Calculated properties

| compound | space group | system | functional | remark | result | expt. |
|---|---|---|---|---|---|---|
| PtHfSe4 | C2/m | biaxial ε_∥ = -0.8%, (100) plane | r2SCAN+D3(BJ) | - | lattice constant a 13.53 Å; lattice constant b 3.690 Å; lattice constant c 6.152 Å; density 8.140 g/cm³; mean distance to the nearest neighbour 2.561 Å; shortest distance from Pt to its first shell of neighbours 2.536 Å | - |
| nickel bromide | - | freestanding sheet | DFT (PBEsol) | - | ionization energy 5.75 eV | - |
| VS2 | Pa-3 | - | DFT (PBEsol) | - | lattice constant a 5.760 Å; density 4.000 g/cm³; mean distance to the nearest neighbour 2.376 Å; shortest distance from S to its first shell of neighbours 2.376 Å; longest distance from S to its first shell of neighbours 2.641 Å | - |
| cubic K2TeBr6 | Fm-3m | - | PBE0@PBE | - | computed band gap 3.19 eV | K2TeBr6 (P21/c): optical gap = 2.17 eV (optical) |
| low quartz (silica) | - | - | PBE+D3 | - | formation energy -2.81 eV per atom | formation enthalpy = -910.94 kJ/mol (alpha, 298 K) |
| SnSi2O6 | C2 | biaxial ε_∥ = +0.8%, (001) plane | DFT (PBE) | - | electron effective mass 0.58 electron masses | - |
| Ga2InScO6 | P-3m1 | ε_biax = +2% in the (0001) plane, all other strains zero | HSE06 hybrid DFT | - | computed band gap 3.47 eV | - |
| Pt2GeSi | Pmc21 | - | DFT-LDA | - | lattice constant a 3.616 Å; lattice constant b 11.92 Å; lattice constant c 5.647 Å; density 13.40 g/cm³; mean distance to the nearest neighbour 2.432 Å; shortest distance from Si to its first shell of neighbours 2.401 Å | - |
| Zn6S5Se | P3m1 | -2% biaxial strain in the (0001) plane | DFT (PBEsol) | - | strain normal to the (0001) plane 1.370 % | - |
| AlB3N4 | Pmm2 | pressurized to 1.5 GPa | PBE+D3(BJ) | - | lattice constant a 2.636 Å; lattice constant b 6.109 Å; lattice constant c 4.708 Å; density 2.528 g/cm³; mean distance to the nearest neighbour 1.498 Å | - |
| LaLuTe6 | - | freestanding sheet, both in-plane lattice constants changed by +0.75% | DFT (PBE) | - | energy relative to the unstrained cell 1.471 meV/atom; mean in-plane stress, positive in tension 1.259 N/m | - |
| SnSi3 | P3 | - | PET-OMAD-S (machine-learned potential) | - | volume 23.1 Å³ per atom | - |
| HgPbSe2 | - | freestanding sheet, both in-plane lattice constants changed by -1.5% | r2SCAN meta-GGA | - | lowest optical phonon at the zone centre (negative if imaginary) 11.76 cm⁻¹ | - |
| LaCuOSe | P4/nmm | - | DFT (PBEsol) | without LO-TO splitting | highest zone-center phonon 437 cm⁻¹ | - |
| PbSi5C5Sn | P3m1 | pressurized to 2 GPa | rev-vdW-DF2 | - | lattice constant a 3.111 Å; lattice constant c 19.08 Å; density 5.466 g/cm³; mean distance to the nearest neighbour 2.000 Å; shortest distance from Pb to its first shell of neighbours 2.789 Å; longest distance from Pb to its first shell of neighbours 3.111 Å | - |
| FeNi3 | R-3m | +1% uniaxial deformation along [11-20] | DFT (PBEsol) | - | volume 10.6 Å³ per atom | unstrained FeNi3 (Pm-3m): volume = 11.14 Å³/atom (diffraction) |